Simulation summary

Calculations on a gallium dopant on a zinc site (site 5 of 5) in CdZn5S3Se3 (P3m1) (5% Ga) with WC (remark: doubtful: the moment doesn't fit the electron count, so bands are partly filled on this k-mesh) yield a cell spin magnetic moment of 0.547 μB and a largest local magnetic moment (spin contribution) of 0.144 μB.
Calculations on the (100) surface of NbWO4 (I-4m2) (4.0 Å film) with PET-OMAD-S (machine-learned potential) yield a specific surface energy of 1.1 J m⁻².
Calculations on a nanosheet of WReSe4 (Cm) (3 layers) with optB88-vdW yield a density of states N(E) averaged over approximately EF ± 0.2 eV of 0.444 states/eV per atom.
Calculations on hexagonal ReB2 with DFT (LDA) yield a density of states N(E) averaged over approximately EF ± 0.4 eV of 0.223 states/eV per atom.
With HSE06@PBE, we obtain for TeO2 (P2_12_12_1) a calculated minimum direct band gap of 4.272 eV. Experimentally, TeO2 (alpha-TeO2 (paratellurite), P41212) has a smallest direct gap of 3.79 eV (powder, diffuse reflectance spectroscopy).
With DFT-PBE, we obtain for a nickel dopant on a silver site in AgCuO (Cmme) (1 in 8) an a of 5.961 Å, a unit-cell parameter b of 7.342 Å, a unit-cell parameter c of 4.295 Å, an average distance from the impurity site to the 2 nearest atoms of 1.837 Å and a ΔV_atom/V_atom of -2.270 %.
Calculations on the (11-20) surface of Cd3S2Se (P3m1) (8.5 Å film) with DFT-PBEsol yield a calculated minimum direct band gap of 1.535 eV.
Calculations on ScInN2 (P2/m) with DFT-r2SCAN yield an a of 5.588 Å, a unit-cell parameter b of 3.256 Å and a unit-cell parameter c of 7.971 Å.
Calculations on a sheet of orthorhombic GeS (Pnma) (1 layer) with SevenNet-0 (machine-learned potential) (remark: doubtful: it includes the strain energy of another functional's geometry) yield an E_form of -0.2 eV per atom.
Calculations on Hf4AlN3 (P63/mmc) with PW91 yield a density of states N(E) averaged over approximately EF ± 0.4 eV of 0.223 states/eV per atom.
With DFT-PBEsol, we obtain for the (010) surface of HfTiNbN3 (Imm2) (4.4 Å film) a WF of 2.9 eV.
With DFT-PBEsol, we obtain for the (11-20) surface of 15R-ZnS (7.6 Å film) an ionisation energy of 6.1 eV. In the lab, ZnS (phase not stated) shows an ionisation energy of 7.5 eV (photothreshold).
With DFT-PBEsol, we obtain for the (010) surface of Fe2Co (Fmmm) (6.0 Å film) a density of states N(E) averaged over approximately EF ± 0.2 eV of 0.881 states/eV per atom, an electron spin polarization in an energy window around EF of -52.59 % and a largest local magnetic moment (spin contribution) of 2.653 μB.
With optB86b-vdW, we obtain for a nanosheet of WMoO6 (Pmc2_1) (1 layer) (remark: doubtful: it includes the strain energy of another functional's geometry) an E_form of -2.1 eV per atom.
With DFT-PBEsol, we obtain for the (0001) surface of CoNi3 (P6_3/mmc) (6.0 Å film) a density of states N(E) averaged over approximately EF ± 0.2 eV of 1.501 states/eV per atom, an electron spin polarization in an energy window around EF of -74.61 % and a largest local magnetic moment (spin contribution) of 1.860 μB.
With DFT-r2SCAN, we obtain for Li4NH (C2/c) a unit-cell parameter b of 9.833 Å.
Calculations on the neutral hafnium vacancy in HfZr2N3 (I4/mmm) (30-atom cell) with DFT (LDA) yield a density of states N(E) averaged over approximately EF ± 0.4 eV of 0.265 states/eV per atom.
With vdW-DF-cx, we obtain for the neutral molybdenum vacancy in MoRu2Co (P4/mmm) (32-atom cell, from the pure elements) (remark: doubtful: it includes the strain energy of another functional's geometry) an E_form of 3.6 eV.
With AM05, we obtain for the (11-20) surface of CdHgSeTe (R3m) (8.9 Å film) an electron affinity of 4.2 eV.
With r2SCAN+rVV10, we obtain for SnPtS2Se2 (P2/m) an E_form of -0.5 eV per atom.
Calculations on the (010) surface of ZrTiSi2 (Pmc2_1) (15.5 Å film) with DFT-PBEsol yield a density of states N(E) averaged over approximately EF ± 0.2 eV of 0.637 states/eV per atom.
With HSE03, we obtain for the (10-10) surface of Pb3S2Se (P-3m1) (3.7 Å film) an electron affinity of 3.4 eV.
Calculations on RuPtNi4Si6 (I-42m) with DFT-PBEsol yield an E_form of -0.3 eV per atom.
With rVV10, we obtain for NiO8ICl (R3) a largest local magnetic moment (spin contribution) of 1.524 μB.
With DFT-PBE, we obtain for a neutral Mg-on-Na antisite in NaMgBO3 (C2/c) (36-atom cell, from the pure elements) (remark: doubtful: it includes the strain energy of another functional's geometry) an E_form of 2.3 eV.
With DFT-PBEsol, we obtain for a nanosheet of In4Se3S (remark: doubtful) an electron affinity of 4.5 eV.
Calculations on Si2GeO6 (C222) with DFT-PBEsol (remark: doubtful: the cell and its end members may not have kept one structure) yield a formation energy referenced to the P6222 phases of SiO2 and GeO2 of 3.100 meV atom⁻¹.
With DFT (LDA), we obtain for a sheet of Ga2TeSe (Cm) (2 layers) (remark: doubtful) an ionisation energy of 5.4 eV.
With PW91, we obtain for a nanosheet of Sn2SiGeSe8 (remark: doubtful: it includes the strain energy of another functional's geometry) a ΔE_mix vs. isostructural 2D SnGeSe4 and 2D SnSiSe4 of -0.626 meV atom⁻¹.
Calculations on α-MoTe2 with rev-vdW-DF2 yield a mh* (harmonic average over directions) of 1.452 m₀.
Calculations on SnSi2Ge3 (P3m1) with DFT-r2SCAN (remark: doubtful: so small a gap may close between the k-points) yield a calculated E_gap of 0.1 eV.
Calculations on the neutral platinum vacancy in B19 TiPt (32-atom cell) with rev-vdW-DF2 yield a density of states N(E) averaged over approximately EF ± 0.4 eV of 1.015 states/eV per atom.